HSE06 hybrid DFT predicts that LaAgInGa2 [Imm2] has a N(E) within ~0.2 eV of E_F of 0.200 states/eV per atom. r²SCAN+rVV10+SOC predicts that Mo4W5 [P-3m1] (+4.5% shear strain between [1-100] and [0001]) has a N(E) within ~0.2 eV of E_F of 0.460 states/eV per atom and a shear component of the stress tensor of 7.202 GPa. BEEF-vdW gives L10 CoPt [P4/mmm] (uniaxial strain ∥ [110]: -1.2%) a N(E) within ~0.2 eV of E_F of 1.113 states/eV per atom, a Fermi velocity averaged over the Fermi surface of 3.793 10⁵ m/s, a spin polarization around the Fermi energy of -65.93 %, a maximum site-projected spin moment of 1.935 μB, a strain energy per atom of 1.020 meV atom⁻¹ and a stress along the uniaxial loading direction (positive for tension) of -2.082 GPa. Measurements on CoPt (P4/mmm) find an ordered moment of 1.7 μB (for Co, on a powder). BLYP predicts that ZrZn3 [P63/mmc] has a N(E) within ~0.2 eV of E_F of 0.414 states/eV per atom. DFT-LDA gives Y2PtCu [Fm-3m] a N(E) within ~0.2 eV of E_F of 0.624 states/eV per atom and a Fermi velocity averaged over the Fermi surface of 5.359 10⁵ m/s. PBEsol+D3(BJ) predicts that SnAgSb [P4/nmm] has a N(E) within ~0.2 eV of E_F of 0.350 states/eV per atom. r2SCAN meta-GGA predicts that Y2AsTe [R-3m] (on the lattice of Sc2AsTe) has a N(E) within ~0.2 eV of E_F of 0.309 states/eV per atom and a Fermi velocity averaged over the Fermi surface of 7.399 10⁵ m/s. DFT (PBEsol) predicts that Cu2Pt3 [P-3m1] has a N(E) within ~0.2 eV of E_F of 1.433 states/eV per atom, an elastic stiffness c11 of 249.5 GPa, an elastic stiffness c12 of 229.1 GPa, an elastic stiffness c13 of 143.4 GPa, an elastic stiffness c33 of 340.4 GPa and an elastic stiffness c44 of 36.23 GPa.